DFT results

- Ti4AlN3 (space group P63/mmc), +2% biaxial strain in the (0001) plane, other dimensions held: PET-MAD-S 1.6 (machine-learned potential) (remark: without LO-TO splitting) highest Γ-point phonon frequency 565 1/cm; vs experiment: unstrained Ti4AlN3 (P63/mmc): highest zone-centre phonon = 592 cm⁻¹ (300 K, Raman scattering)
- Ni3AgAl4 (space group Cmmm): DFT-PBEsol density 6.397 g/cm^3, ⟨d_NN⟩ 2.519 angstrom, unit-cell edge length a 6.022 angstrom, unit-cell edge length b 11.80 angstrom, unit-cell parameter c 2.863 angstrom, mean distance between the aluminum site and the 12 closest atoms 2.637 angstrom
- AlB2As3 (space group P-3m1), under 0.5 GPa pressure: PET-OMAD-S+D3(BJ) (machine-learned potential) atomic volume 16 Å^3/atom
- SnGe (space group R3m), (0001)-plane biaxial strain: +1.6%, cell clamped out of plane: PBE+D3 N(E) within ~0.2 eV of E_F 0.120 states/eV per atom, energy difference ΔE with respect to the unstrained lattice 4.633 meV/atom, half-trace of the in-plane stress tensor (compression negative) 1.513 GPa
- TiVO4 (space group Cmmm): optB88-vdW (remark: doubtful: it includes the strain energy of another functional's geometry) E_form -3.0 eV per atom
- RuAl2B6 (space group R-3m), ordered R-3m structure with 67% unlike-atom pairs: DFT-PBEsol N(E) within ~0.4 eV of E_F 0.408 states/eV per atom
- Co3NiSi8 (space group I4/mmm), +0.75% uniaxial strain along [110]: DFT-PBE unit-cell edge length a 5.388 angstrom, unit-cell parameter c 10.70 angstrom, density 4.919 g/cm^3, ⟨d_NN⟩ 2.321 angstrom, distance from cobalt to the closest atom in its first coordination shell 2.318 angstrom, largest Co–ligand distance in the first coordination shell 2.324 angstrom
- WMoC2 (space group P63/mmc), biaxial ε_∥ = -1.5%, (0001) plane: DFT-PBEsol N(E) within ~0.2 eV of E_F 0.266 states/eV per atom, energy difference ΔE with respect to the unstrained lattice 12.21 meV/atom, half-trace of the in-plane stress tensor (compression negative) -12.91 GPa
- ScAlN2 (space group P3m1), at 5 GPa: DFT-r2SCAN low-frequency dielectric constant 11
- Sc4InN5 (space group R-3m): DFT-r2SCAN (remark: without LO-TO splitting) highest Γ-point phonon frequency 660 1/cm
- t-tellurium: DFT-r2SCAN (remark: doubtful: it relaxed to a cell whose proportions differ from the given one's by over 8%) Voigt–Reuss–Hill shear modulus 11.47 GPa, Young's modulus E in the Hill approximation 27.93 GPa, single-crystal elastic constant C11 20.97 GPa, single-crystal elastic constant C12 5.46 GPa, single-crystal elastic constant C13 17.03 GPa; vs experiment: shear modulus = 16.67 GPa (A8, approximate), Young's modulus = 41 GPa, C11 = 33 GPa (single crystal), C12 = 8 GPa, C13 = 24.9 GPa (trigonal, single crystal, constant electric field)
- KSbO2 (space group R-3m): DFT-r2SCAN (remark: without LO-TO splitting) highest Γ-point phonon frequency 391 1/cm
- MnCoPtNi5 (space group Immm): PET-OMat-S (machine-learned potential) lowest zone-centre optic mode frequency (negative when imaginary) 87.53 1/cm
- GeTiO3 (space group P4mm): DFT-PBEsol computed minimum direct energy gap 2.661 eV
- La2AuGe3Si3 (space group Amm2): revPBE E_form -0.4 eV per atom
- TiSSe (space group P-3m1), +2% uniaxial deformation along [1-100]: PBE+D3(BJ) atomic volume 19 Å^3/atom
- Ga2AlSb3 (space group Imm2): HSE06@PBE computed bandgap 1.1 eV
- BaSrHf2O6 (space group P4/mmm), +1% uniaxial deformation along [001]: SevenNet-l3i5 (machine-learned potential) atomic volume 15 Å^3/atom
- Li2PdO2 (space group Immm), +2% biaxial strain in the (100) plane: DFT-PBE unit-cell edge length a 2.995 angstrom, unit-cell edge length b 3.872 angstrom, unit-cell parameter c 9.440 angstrom, density 4.621 g/cm^3, ⟨d_NN⟩ 2.005 angstrom, distance from oxygen to the closest atom in its first coordination shell 1.991 angstrom; vs experiment: Li2PdO2 (Immm): a = 2.975, b = 3.74, c = 9.354 Å (diffraction, on the paper's own axes); unstrained Li2PdO2 (Li2CuO2 type, Immm): density = 4.85 g/cm³ (single crystal, X-ray density, single-crystal X-ray diffraction)
- WMoZn12 (space group R-3m), biaxial ε_∥ = -3%, (0001) plane: DFT-PBEsol net magnetization 0.0 μ_B/atom
- HfZrTiN3 (space group P3m1), biaxial ε_∥ = +1.5%, (0001) plane: DFT-PBEsol unit-cell edge length a 3.184 angstrom, unit-cell parameter c 7.543 angstrom, density 9.017 g/cm^3, ⟨d_NN⟩ 2.205 angstrom, distance from titanium to the closest atom in its first coordination shell 2.158 angstrom, largest Ti–ligand distance in the first coordination shell 2.205 angstrom
- IrNi7Si8 (space group Cm), under 2 GPa pressure: DFT-r2SCAN N(E) within ~0.4 eV of E_F 0.244 states/eV per atom
- Zn2AsBr (space group P3m1), biaxial ε_∥ = +1.5%, (11-20) plane: PET-MAD-S 1.6 (machine-learned potential) atomic volume 26 Å^3/atom
- BaFI (space group F-43m): HSE06@PBE computed bandgap 6.4 eV
- Ga3Sb2As (space group P3m1): DFT-PBEsol N(E) within ~0.2 eV of E_F 0.030 states/eV per atom
- Sb2Te3 (diantimony tritelluride), free-standing 2D crystal: DFT-PBE unit-cell edge length a 4.312 angstrom, ⟨d_NN⟩ 3.053 angstrom, out-of-plane distance between the outermost atoms 7.410 angstrom, distance from tellurium to the closest atom in its first coordination shell 3.019 angstrom, largest Te–ligand distance in the first coordination shell 3.192 angstrom
- InBGaAl2N5 (space group R3m): DFT-r2SCAN atomic volume 11 Å^3/atom
- BeCdNI (space group P3m1), at 5 GPa: PW91 atomic volume 19 Å^3/atom
- Hf2Mo2CN3 (space group P-6m2): DFT-PBEsol unit-cell edge length a 2.973 angstrom, unit-cell parameter c 11.36 angstrom, density 11.51 g/cm^3, ⟨d_NN⟩ 2.221 angstrom, distance from hafnium to the closest atom in its first coordination shell 2.242 angstrom, largest Hf–ligand distance in the first coordination shell 2.250 angstrom
- Fe5Pt2Ni3 (space group P4/mmm): DFT-PBEsol atomic volume 12 Å^3/atom
- W4S5Se3 (space group P3m1): DFT-r2SCAN computed bandgap 0.8 eV
- Cs2NaFeF6 (space group Fm-3m), -3% biaxial strain in the (001) plane: SevenNet-0 (machine-learned potential) atomic volume 17 Å^3/atom; vs experiment: unstrained Cs2NaFeF6 (Fm-3m): volume = 16.68 Å³/atom (diffraction)